Calculated properties

DD-r2SCANH gives 8H-SiC (P63mc) (+1.5% uniaxial strain along [0001]) a computed band gap of 2.92 eV. In the lab, unstrained SiC (8H, P63mc) shows a band gap of 2.86 eV (indirect, exciton gap). DFT (r2SCAN) gives YAu2Si2 (I4/mmm) (on the lattice of YFe2Si2) a computed band gap of 0.00 eV. r2SCAN+SOC predicts that Al2InN3 (Cc) has a computed band gap of 2.49 eV. hybrid DFT (HSE06) gives PbVO2 (R-3m) (-1% uniaxial strain along [11-20]) a computed band gap of 0.00 eV. hybrid DFT (HSE06) gives Sn2TiSe6 (C2/m) (-1% biaxial strain in the (001) plane) (remark: doubtful) a computed band gap of 0.43 eV. hybrid DFT (HSE06) gives ordered CsCd0.5Hg0.5Sb (P-6m2) (on the lattice of Rb2CdHgSb2) a computed band gap of 0.00 eV. hybrid DFT (HSE06) predicts that ordered Mg0.5Cd0.5Se0.5Te0.5 (R3m) (at 2 GPa) has a computed band gap of 1.88 eV. hybrid DFT (HSE06) predicts that GaRuZr (Imma) has a computed band gap of 0.00 eV. PBEsol+D3 gives InGaMgO4 (R3m) a computed band gap of 2.04 eV. hybrid DFT (HSE06) predicts that antifluorite Mg2Ge (Fm-3m) has a computed band gap of 0.52 eV. In the lab, it shows a band gap of 0.57 eV (optical indirect gap). GAM gives Mg6NPBi2 (Fm-3m) a computed band gap of 0.00 eV. DFT (r2SCAN) predicts that ordered Sc0.5In0.5N (P3m1) (-1.5% uniaxial strain along [1-100]) has a computed band gap of 1.74 eV. DFT (LDA) predicts that L12 MnNi3 (Pm-3m) (+1.6% biaxial strain in the (001) plane, other dimensions held) has a computed band gap of 0.00 eV. In the lab, unstrained MnNi3 (ordered fcc, Pm-3m) shows a band gap of 0 eV (metallic, no gap). DFT-PBEsol gives GaZnCsF6 (P312) a computed band gap of 4.96 eV. hybrid DFT (HSE06) predicts that Ta2P3 (P-6m2) has a computed band gap of 0.00 eV. hybrid DFT (HSE06) gives Cd3MnO4 (Pmmm) (remark: doubtful) a computed band gap of 0.40 eV. mBJ predicts that MgSrK2P2 (P-4m2) (on the lattice of K2CaMgP2) has a computed band gap of 2.59 eV. hybrid DFT (HSE06) gives TlLiS (P3m1) (+3.38% shear strain between [0001] and [1-100]) a computed band gap of 1.88 eV. WC predicts that CuCaN (P42/mmc) has a computed band gap of 0.25 eV. hybrid DFT (HSE06) predicts that Ga3CuSb2Se2 (P-4m2) (on the lattice of CuGa3As2Se2) has a computed band gap of 0.70 eV. HISS predicts that Cu3Ru (Pmmm) (on the lattice of RuIr3) has a computed band gap of 0.00 eV. DFT (LDA) gives SiNbC2 (I41/amd) a computed band gap of 0.00 eV. DFT (LDA) predicts that ordered Mg0.75Zn0.25O (P-6m2) has a computed band gap of 2.51 eV. DFT (r2SCAN) predicts that ordered Ba2Si0.5Ge0.5S2Se2 (Pm) has a computed band gap of 2.59 eV. PBE0 gives Pb3Zn2Te5 (I-4m2) (on the lattice of Hg3Zn2Te5) (remark: doubtful) a computed band gap of 1.02 eV. WC predicts that ScAlCO (P63mc) (+0.8% uniaxial strain along [1-100]) has a computed band gap of 1.12 eV. optB86b-vdW gives MgPd5P (P4/mmm) a computed band gap of 0.00 eV. r2SCAN+D3(BJ) gives CH3Cl (Cmc21) (at 6 GPa) a computed band gap of 5.81 eV. optPBE-vdW predicts that Al3Co3VNb2Li3 (Imm2) has a computed band gap of 0.34 eV. r2SCAN+D3(BJ) gives alpha-O (at 6 GPa) a computed band gap of 1.22 eV. DD-r2SCANH gives PtTiSi (F-43m) (at 6 GPa) a computed band gap of 1.43 eV. DFT (LDA) gives ZnCo3 (P4/mmm) a computed band gap of 0.00 eV.